{"compound": "Mg2Cd3HgTe6", "space_group": "Cm, No. 8", "method": "MACE-MPA-0 (machine-learned potential)", "formation energy from the elements [eV/atom]": -0.57}
{"compound": "Cs3NbAl2B3", "space_group": "P-62m", "method": "DFT (PBEsol)", "remark": "doubtful: it includes the strain energy of another functional's geometry", "formation energy from the elements [eV/atom]": 0.79}
{"compound": "NbS2 (niobium disulphide)", "system": "2D form, on the lattice of MoS2", "method": "DFT (PBEsol)", "near-Fermi-level density of states (DOS, window half-width ≈ 0.4 eV) [states/eV per atom]": 0.488}
{"compound": "Sn7Ge", "space_group": "P-43m", "system": "+1.5% biaxial strain in the (110) plane, other dimensions held", "method": "DFT (PBE)", "calculated VBM–CBM gap [eV]": 0.00}
{"compound": "Ni2GaSb", "space_group": "Pmn21, No. 31", "system": "+3.6% biaxial strain in the (001) plane, other dimensions held", "method": "r2SCAN meta-GGA", "near-Fermi-level density of states (DOS, window half-width ≈ 0.2 eV) [states/eV per atom]": 0.329}
{"compound": "B2 NiZn", "method": "PBE+rVV10L", "calculated VBM–CBM gap [eV]": 0.00}
{"compound": "Cd2V2O7 (cadmium pyrovanadate)", "space_group": "C2/m, No. 12", "system": "-1.2% biaxial strain in the (001) plane", "method": "DFT (PBEsol)", "mean atomic volume [A^3/atom]": 14.0, "experiment": "unstrained Cd2V2O7 (P-1): volume 12.79 Å³/atom (296 K, diffraction)"}
{"compound": "wurtzite cadmium sulphide", "space_group": "P63mc, No. 186", "system": "-1.6% biaxial strain in the (0001) plane", "method": "HSE06@PBE", "calculated lowest direct band-gap energy E_dir [eV]": 1.970, "experiment": "unstrained CdS (P63mc): band gap 2.4 eV (bulk)"}
{"compound": "hexagonal barium chloride", "method": "DFT-LDA", "CBM effective mass [m_0]": 0.56}
{"compound": "Sb2SSeI2", "system": "2D form, -3% biaxial strain in its plane", "method": "HSE06@PBE", "remark": "doubtful: the step to a band edge, which was taken from another method's bands, may not hold here", "calculated VBM–CBM gap [eV]": 2.40}
{"compound": "Mo3Se5S", "system": "2D form, -0.75% biaxial strain in its plane", "method": "DFT (PBE)", "remark": "doubtful", "electron affinity (EA) [eV]": 3.93}
{"compound": "CoPtNi", "space_group": "Imm2, No. 44", "system": "-0.75% uniaxial strain along [100]", "method": "DFT (PBEsol)", "magnetization M [μB/atom]": 0.94}
{"compound": "Cd5ZnSe6", "space_group": "R3, No. 146", "method": "PET-MAD-S 1.6+D3(BJ) (machine-learned potential)", "mean atomic volume [A^3/atom]": 27.2}
{"compound": "delta-titanium dihydride", "system": "at 9 GPa", "method": "DFT-LDA", "mean atomic volume [A^3/atom]": 6.5, "experiment": "TiH2 (Fm-3m) at ambient pressure: volume 7.25 Å³/atom (diffraction)"}
{"compound": "Ca4Sb2O", "space_group": "I4/mmm, No. 139", "system": "on the lattice of Ca4As2O", "method": "DFT (PBE)", "lowest q = 0 optical phonon frequency ν_opt (minus sign if imaginary) [cm⁻¹]": 84.03}
{"compound": "pyrochlore Sn2Ta2O7", "method": "RPBE", "remark": "doubtful: it includes the strain energy of another functional's geometry", "formation energy from the elements [eV/atom]": -2.11}
{"compound": "rock salt niobium monocarbide", "method": "DFT (PBEsol)", "C44 [GPa]": 170.7, "Poisson's ratio (Hill)": 0.228, "polycrystalline longitudinal sound velocity [km s⁻¹]": 8.753, "aggregate shear-wave velocity V_S [km s⁻¹]": 5.195, "Debye temperature from elastic constants [K]": 770.1, "experiment": "C44 150 GPa (rock salt, single crystal), Poisson's ratio 0.22 (cubic, 293 K), Debye temperature 761 K (calorimetric, per gram-atom of alloy, low-temperature heat capacity)"}
{"compound": "FeCoO2", "space_group": "P-3m1, No. 164", "method": "DFT (PBEsol)", "magnetization M [μB/atom]": 1.70}
{"compound": "CaCO3 (calcium carbonate)", "space_group": "Pnma, No. 62", "system": "+0.8% biaxial strain in the (001) plane", "method": "r2SCAN meta-GGA", "lattice parameter a [Å]": 6.654, "unit cell dimension b [Å]": 8.585, "cell parameter along the c axis [Å]": 4.388, "ρ [g/cm^3]": 2.652, "average nearest-neighbor distance [Å]": 1.506, "smallest first-neighbour distance of oxygen [Å]": 1.283, "experiment": "CaCO3 (Pnma): a = 5.74, b = 4.961, c = 7.967 Å (diffraction, on the paper's own axes); unstrained CaCO3 (aragonite, Pnma): density 2.95 g/cm³"}
{"compound": "Er", "space_group": "P63/mmc", "method": "DFT (PBEsol)", "remark": "not the ground state", "magnetization M [μB/atom]": 2.24, "experiment": "saturation moment per atom 9.1 μB (0 K)"}
{"compound": "TiWO5", "space_group": "Pmn21, No. 31", "method": "r2SCAN meta-GGA", "mean atomic volume [A^3/atom]": 13.2}
{"compound": "Ge", "space_group": "Cmcm", "method": "DFT (PBE)", "lowest q = 0 optical phonon frequency ν_opt (minus sign if imaginary) [cm⁻¹]": 30.77}
{"compound": "CoP (cobalt monophosphide)", "space_group": "P-6m2, No. 187", "method": "DFT-LDA", "formation energy from the elements [eV/atom]": -0.51, "experiment": "CoP (Pnma): formation enthalpy -125.6 kJ/mol, or -0.6509 eV/atom (298 K, relative to white phosphorus)"}
{"compound": "YSc2In2N5", "space_group": "Cmcm, No. 63", "method": "r2SCAN meta-GGA", "mean atomic volume [A^3/atom]": 12.7}